Calculated properties

potassium tetrabromoplatinate (P4/mmm, no. 123) by r²SCAN+rVV10 → enthalpy of formation -1.27 eV atom⁻¹; vs observed: formation enthalpy = -915.2 kJ/mol (298.15 K, National Bureau of Standards selected thermochemical value)
Ca5As3H (P63/mcm), no spin by hybrid DFT (HSE06) → cell volume per atom 22.9 Å³/atom
SrPd2Ga2 (I4/mmm) by DFT (PBEsol) → enthalpy of formation -0.71 eV atom⁻¹
La2CoN3 (Immm) by r²SCAN+rVV10 → maximum on-site magnetic moment 1.50 μ_B, volume magnetization μ_0M 0.28 T, modulus of the electron spin polarization P(E_F) 69 %, energetic preference for ferromagnetism over the lowest-lying alternative ordering 7.9 meV per magnetic atom
wurtzite boron monoarsenide by DD-RSH-CAM with spin-orbit coupling → calculated DD-RSH-CAM minimum direct gap minus fundamental gap 1.22 eV
Li3CoO4 (P-1, no. 2) by r²SCAN+U → maximum on-site magnetic moment 1.50 μ_B, volume magnetization μ_0M 0.00 T, energetic preference for ferromagnetism over the lowest-lying alternative ordering -17 meV per magnetic atom
Zr2BeN (Cmcm, no. 63) by r²SCAN+rVV10 → cell volume per atom 13.9 Å³/atom
WAl3B8 (P6/mmm) by DFT (r2SCAN) → calculated density 5.70 g/cm³, density of states at the Fermi level 0.19 per eV per atom
Rb2TeI2Br4 (I4/m, no. 87) by r²SCAN+rVV10 → enthalpy of formation -1.08 eV atom⁻¹
Sc3Ru (I-42m, no. 121) by DFT (PBEsol) → current spin polarization P (majority minus minority) 0.0 %
Rh3InPb2 (P6/mmm, no. 191) by r²SCAN+rVV10, from the Fermi surface → mean plasma frequency 4.23 eV
ZrSeS2 (P21/m) by HSE06+D3 → cell volume per atom 20.4 Å³/atom
zinc chromate(VI) (Cmcm, no. 63), temperature: 300 by DFT (r2SCAN) → κ_L along the highest-κ direction at room temperature (r2SCAN, BTE) 6.20 W m⁻¹ K⁻¹, lowest directional κ_L at room temperature (r2SCAN) 3.71 W m⁻¹ K⁻¹, lattice thermal conductivity anisotropy κ_max/κ_min at room temperature (r2SCAN) 1.7, isotropic average of the lattice thermal conductivity tensor at room temperature without isotopic disorder (phonon Boltzmann equation, r2SCAN meta-GGA) 4.70 W m⁻¹ K⁻¹, r2SCAN average phonon linewidth-to-frequency ratio at room temperature 3.0 %, ratio of coherence conductivity κ_c to total lattice thermal conductivity κ_L at room temperature (BTE with the r2SCAN functional) 8 %
AuGaTe2 (I-42d, no. 122) by DFT (PBEsol) → net magnetic moment μ 0.00 μB/atom
Li3PtSi (R3m) by DFT (PBEsol) → net magnetic moment μ 0.00 μB/atom
Sn2BrF3 (P213, no. 198) by DFT (r2SCAN) → calculated electronic band gap 3.57 eV
Li2GeTeO6 (R3, no. 146) by at 0 K, r²SCAN → largest linear electro-optic coefficient at constant strain 0.48 pm/V, maximum clamped electro-optic figure of merit n³r 3.2 pm/V, maximum clamped electro-optic figure of merit n³r/ε (ε along the field) 0.31 pm/V
KAs8 (P-3m1, no. 164) by DFT (r2SCAN) → solar-weighted absorptance of a planar surface 47 %, Q_LSP (−ε′/ε″) at 633 nm 0.00, reflectivity R(λ = 633 nm) 57 %, visible light transmission (VLT) at 10 nm film thickness 26 %, 633 nm reflectivity contrast between light polarizations 21 points, imaginary part of the interband dielectric function averaged over 800–2500 nm 21.8
CaBC5 (Amm2) by DFT (r2SCAN) → cell volume per atom 10.8 Å³/atom
MgGa2I4 (C2/m) by r²SCAN+rVV10 → net magnetic moment μ 0.00 μB/atom
delta′-dititanium nitride by DFT (r2SCAN) → smallest principal value of the phonon-limited resistivity tensor at room temperature 34.99 μΩ-cm
PbCl2-type tin(II) chloride by hybrid DFT (HSE06) → calculated lowest direct bandgap 3.48 eV; vs observed: band gap = 3.9 eV (300 K, diffuse reflectance)
LiAlS2 (I-42d) by DFT (r2SCAN) → calculated electronic band gap 4.03 eV
HgAl2O4 (Fd-3m, no. 227) by r²SCAN, averaged at 300 K → avg. m_h* 1.16 m0